First-principles data

| crystal | symmetry | case | experimental value | theory | remark | result |
|---|---|---|---|---|---|---|
| Pd3NiGe4 | Pm | - | - | r2SCAN meta-GGA | - | calculated band gap Eg 0.00 eV |
| Sc3GeN | Pm-3m | - | - | N12 | - | near-Fermi-level density of states (DOS, window half-width ≈ 0.2 eV) 0.569 states/eV per atom; G_Hill 88.31 GPa; Young's modulus (Voigt–Reuss–Hill average) 214.7 GPa; C11 263.8 GPa; C12 56.66 GPa; C44 79.39 GPa |
| C3H2F6O4S2 | P21 | at 2 GPa | C3H2F6O4S2 (P21) at ambient pressure: volume = 13.13 Å³/atom (294 K, diffraction) | HSE06+D3 | - | volume per atom 11.2 Å3/atom |
| PbZnTe2 | R3m | +1% biaxial strain in the (0001) plane | - | HSE06+D3 | - | a 4.393 Å; lattice constant c 25.49 Å; crystallographic density Dx 6.170 g/cc; mean nearest-neighbour distance 2.786 Å; min. Zn–1NN distance 2.587 Å; largest Zn–ligand distance in the first coordination shell 2.982 Å |
| Fe3Ir2Ni5 | P3m1 | - | - | MACE-MPA-0 (machine-learned potential) | - | E_f 0.06 eV per atom |
| MnPdNiGa | I-4m2 | -1% biaxial strain in the (001) plane | - | PET-OMat-S (machine-learned potential) | - | strain energy Es 1.034 meV/atom; mean in-plane normal stress in the tension-positive convention -1.262 GPa |
| copper(I) arsenide | Pm-3m | - | - | PET-OMat-S (machine-learned potential) | doubtful: the cell is unstable against strain in DFT | C11 153.3 GPa; C12 7.36 GPa; C44 -4.58 GPa |
| Co4ZnGa3 | P4/mmm | - | - | HISS | - | compression modulus 209 GPa |
| Ga5N4Sb | R3m | -0.5% biaxial strain in the (0001) plane | - | r²SCAN+rVV10 | - | a 3.154 Å; lattice constant c 49.92 Å; crystallographic density Dx 6.099 g/cc; mean nearest-neighbour distance 2.019 Å; min. Sb–1NN distance 2.698 Å; largest Sb–ligand distance in the first coordination shell 2.698 Å |
| Cu4In3Bi | C2/c | - | - | PET-MAD-S 1.6 (machine-learned potential) | - | polycrystalline shear wave velocity 1.433 km s⁻¹; elastic-constant Debye temperature TD 180.3 K |
| ZrTiWTe6 | P-31m | - | - | mTASK | - | calculated band gap Eg 0.00 eV |
| paramelaconite (Cu4O3) | - | -0.75% uniaxial strain along [100] | Cu4O3 (I41/amd): band gap = 1.34 eV (film, UV-visible transmission) | HSE06 hybrid DFT | doubtful | calculated band gap Eg 1.84 eV |